compound, space group, case, method, result, measured
Sr2Ti2As2OF2, I4/mmm, on the lattice of Sr2Ti2Sb2OF2, DFT-LDA, theoretical band gap 0.0 eV, -
Fe3Co6Ni2Pd4, Cm, Cm order with 33% unlike pairs, PET-OMat-S (machine-learned potential), average volume per atom 12 Å³ per atom, -
Ca2Ag4Zn3Ga, P-4m2, -, GGA-PBEsol, enthalpy of formation -0.2 eV per atom, -
chalcopyrite CdSnAs2, I-42d, -1% uniaxial strain along [100], r²SCAN, energy difference ΔE with respect to the unstrained lattice 0.447 meV atom⁻¹; tension-positive uniaxial stress -0.453 GPa, -
Cs₂RbAsF₆, Fm-3m, -2.4% biaxial strain parallel to (110), GGA-PBEsol, energy difference ΔE with respect to the unstrained lattice 3.981 meV atom⁻¹; direction-averaged in-plane stress σ_ip (positive for tension) -1.355 GPa, -
BaAuSn, Pmmm, -, HSE, theoretical band gap 0.0 eV, -
rhombohedral LaCuO₃, -, +0.5% biaxial strain parallel to (0001), r²SCAN, electronic DOS in a window of about ±0.2 eV centered on the Fermi energy 0.255 states/eV per atom; energy difference ΔE with respect to the unstrained lattice 0.428 meV atom⁻¹; direction-averaged in-plane stress σ_ip (positive for tension) 1.396 GPa, -
C₂H₆Cl₅TaTe, Cmc2₁, P = 4 GPa, DFT-LDA, hole effective mass (harmonic mean over directions) 1.265 m₀, -
MgCu2SiS4, Pmn21, -, r²SCAN, electron band mass 0.27 m₀, -
chalcopyrite zinc silicon diphosphide, -, -0.8% biaxial strain parallel to (110), GLLB-SC, hole effective mass (harmonic mean over directions) 0.322 m₀, unstrained ZnSiP2 (I-42d): hole mass = 0.4 m_e
TiW2Al5, P4/mmm, -0.5% uniaxial strain along [110], r²SCAN, average lateral strain 0.110 %, -
L12 TiPd₃, -, -, GGA-PBEsol, enthalpy of formation -0.7 eV per atom, "TiPd3 (P63/mmc): formation enthalpy = -260 kJ/mol, or -0.674 eV per atom"
Ni₃Pd₂Cu, P-3m1, P = 3 GPa, mBEEF, average volume per atom 12 Å³ per atom, -
HfAlGe, Cmcm, -, LAK, enthalpy of formation -0.4 eV per atom, -
Sn₅SiGe₆, P3m1, -, HSE, electronic DOS in a window of about ±0.4 eV centered on the Fermi energy 0.034 states/eV per atom, -
L12 TaRh₃, -, -, WC, average volume per atom 14 Å³ per atom, volume = 14.38 Å³/atom (diffraction)
HgGaBr₄, P-1, +1.5% biaxial strain parallel to (001), GW (G0W0 from PBE), theoretical minimum direct band gap 4.263 eV, -
MgWMn₂B₄, Pmmm, -, GGA-PBEsol, enthalpy of formation -0.3 eV per atom, -
ordered Mg₂SI₁.₅Br₀.₅, Cm, -, HSE06+D3(BJ), theoretical minimum direct band gap 3.326 eV; hole effective mass (harmonic mean over directions) 0.504 m₀; modulus of rigidity (Hill average) 18.95 GPa; Young's modulus (Voigt–Reuss–Hill average) 47.56 GPa; Poisson's ratio (Hill) 0.255, -
Zn₄Hg₃Se₃Te₄, R3m, -2% biaxial strain parallel to (0001), Stillinger-Weber (force field), average volume per atom 27 Å³ per atom, -
CoCu2Sn4, C2/m, -, GGA-PBEsol, average volume per atom 18 Å³ per atom, -
rock-salt YAs, Fm-3m, -, PET-MAD-S 1.6 (machine-learned potential), compression modulus 75 GPa, -
Ta2VFe3, R-3m, +1.5% biaxial strain in the (0001) plane, SevenNet-0 (machine-learned potential), average volume per atom 14 Å³ per atom, -
In₂CS, I-42d, uniaxial strain ε = +4.5% along [110], DFT-LDA, hole effective mass (harmonic mean over directions) 0.180 m₀; energy difference ΔE with respect to the unstrained lattice 12.01 meV atom⁻¹; tension-positive uniaxial stress 4.149 GPa, -